Q: What does HSE06 give for BaSrMg2Zn2P4 (P-3m1)?
A: The highest vibration at Γ, without the longitudinal shift, in HSE06 is 372 cm⁻¹, the strength of the strongest infrared line in HSE06 is 1681 km/mol per formula unit, the strength per volume of all the infrared lines in HSE06 is 22.17 km/mol per Å³ and the share of the strongest infrared line in the strength of all, in HSE06 is 33 %.

Task: estimate the HSE06+D3 result for Be3I4Br2 (Pna21).
Answer: highest vibration at Γ, without the longitudinal shift, in HSE06 534 cm⁻¹, share of the strongest infrared line in the strength of all, in HSE06 21 %, strength of the strongest infrared line in HSE06 707 km/mol per formula unit and strength per volume of all the infrared lines in HSE06 13.33 km/mol per Å³

Q: What does HSE06 give for InAsS (Pnma) (remark: relaxed again to a c axis 8% longer than its try's)?
A: The highest vibration at Γ, without the longitudinal shift, in HSE06 is 333 cm⁻¹, the strength of the strongest infrared line in HSE06 is 248 km/mol per formula unit, the strength per volume of all the infrared lines in HSE06 is 10.72 km/mol per Å³, the share of the strongest infrared line in the strength of all, in HSE06 is 30 % and the frequency of the strongest infrared line in HSE06 is 256 cm⁻¹.

Q: What does HSE06 give for Cu2ZnBSe3Br (Pmn21)?
A: The highest vibration at Γ, without the longitudinal shift, in HSE06 is 747 cm⁻¹, the strength of the strongest infrared line in HSE06 is 766 km/mol per formula unit, the strength per volume of all the infrared lines in HSE06 is 10.76 km/mol per Å³, the share of the strongest infrared line in the strength of all, in HSE06 is 43 % and the frequency of the strongest infrared line in HSE06 is 677 cm⁻¹.

Q: What does HSE06+D3 give for InSiTe3 (R-3)?
A: The highest vibration at Γ, without the longitudinal shift, in HSE06 is 506 cm⁻¹, the share of the strongest infrared line in the strength of all, in HSE06 is 41 %, the strength of the strongest infrared line in HSE06 is 411 km/mol per formula unit, the strength per volume of all the infrared lines in HSE06 is 6.90 km/mol per Å³ and the frequency of the strongest infrared line in HSE06 is 375 cm⁻¹.

Q: What does HSE06 give for MgZn2P2 (P-3m1)?
A: The highest vibration at Γ, without the longitudinal shift, in HSE06 is 297 cm⁻¹, the strength of the strongest infrared line in HSE06 is 1749 km/mol per formula unit, the strength per volume of all the infrared lines in HSE06 is 39.68 km/mol per Å³, the share of the strongest infrared line in the strength of all, in HSE06 is 50 % and the frequency of the strongest infrared line in HSE06 is 254 cm⁻¹.

Task: estimate the HSE06+D3 result for KO2 (Immm).
Answer: highest vibration at Γ, without the longitudinal shift, in HSE06 1291 cm⁻¹, scattering efficiency of the strongest Raman line above 50 cm⁻¹ in HSE06 294.4 10⁻⁹ per cm and steradian, share of the strongest Raman line in the spectrum's area, in HSE06 63 %, scattering efficiency of all the Raman lines above 50 cm⁻¹, longitudinal ones aside, in HSE06 468.1 10⁻⁹ per cm and steradian and frequency of the strongest Raman line in HSE06 115 cm⁻¹
As measured, KO2 (I4/mmm) has a highest zone-centre phonon of 1145 cm⁻¹ (powder, 295 K, Raman).

Task: estimate the HSE06+D3 result for 1T-VCl2 (P-3m1).
Answer: highest vibration at Γ, without the longitudinal shift, in HSE06 323 cm⁻¹, share of the strongest infrared line in the strength of all, in HSE06 87 %, strength of the strongest infrared line in HSE06 252 km/mol per formula unit, strength per volume of all the infrared lines in HSE06 4.71 km/mol per Å³ and frequency of the strongest infrared line in HSE06 285 cm⁻¹

Task: estimate the HSE06 result for delafossite CuInO2 (R-3m).
Answer: highest vibration at Γ, without the longitudinal shift, in HSE06 675 cm⁻¹, strength of the strongest infrared line in HSE06 1107 km/mol per formula unit, strength per volume of all the infrared lines in HSE06 32.20 km/mol per Å³, share of the strongest infrared line in the strength of all, in HSE06 63 % and frequency of the strongest infrared line in HSE06 373 cm⁻¹
When CuInO2 (R-3m) is measured, the highest zone-centre phonon is 678 cm⁻¹ (3-layer polytype, powder, Raman).

Q: What does HSE06 give for LiCuO (I4/mmm)?
A: The highest vibration at Γ, without the longitudinal shift, in HSE06 is 627 cm⁻¹, the strength of the strongest infrared line in HSE06 is 499 km/mol per formula unit, the strength per volume of all the infrared lines in HSE06 is 31.22 km/mol per Å³, the share of the strongest infrared line in the strength of all, in HSE06 is 47 % and the frequency of the strongest infrared line in HSE06 is 579 cm⁻¹.

Q: What does HSE06 give for CaAl2O4-II?
A: The highest vibration at Γ, without the longitudinal shift, in HSE06 is 896 cm⁻¹, the scattering efficiency of the strongest Raman line above 50 cm⁻¹ in HSE06 is 26.4 10⁻⁹ per cm and steradian, the scattering efficiency of all the Raman lines above 50 cm⁻¹, longitudinal ones aside, in HSE06 is 71.9 10⁻⁹ per cm and steradian, the share of the strongest Raman line in the spectrum's area, in HSE06 is 37 % and the frequency of the strongest Raman line in HSE06 is 520 cm⁻¹.

Q: What does HSE06+D3 give for AgNO3 (P212121)?
A: The highest vibration at Γ, without the longitudinal shift, in HSE06 is 1493 cm⁻¹, the share of the strongest infrared line in the strength of all, in HSE06 is 49 %, the strength of the strongest infrared line in HSE06 is 1354 km/mol per formula unit, the strength per volume of all the infrared lines in HSE06 is 42.58 km/mol per Å³ and the frequency of the strongest infrared line in HSE06 is 1374 cm⁻¹.

Q: What does HSE06+D3 give for LiGeN (R3m)?
A: The highest vibration at Γ, without the longitudinal shift, in HSE06 is 622 cm⁻¹, the share of the strongest infrared line in the strength of all, in HSE06 is 67 %, the strength of the strongest infrared line in HSE06 is 1865 km/mol per formula unit, the strength per volume of all the infrared lines in HSE06 is 80.15 km/mol per Å³ and the frequency of the strongest infrared line in HSE06 is 492 cm⁻¹.

Task: estimate the HSE06 result for FeN (Fm-3m).
Answer: highest vibration at Γ, without the longitudinal shift, in HSE06 216 cm⁻¹, scattering efficiency of the strongest Raman line above 50 cm⁻¹ in HSE06 0.0 10⁻⁹ per cm and steradian and scattering efficiency of all the Raman lines above 50 cm⁻¹, longitudinal ones aside, in HSE06 0.0 10⁻⁹ per cm and steradian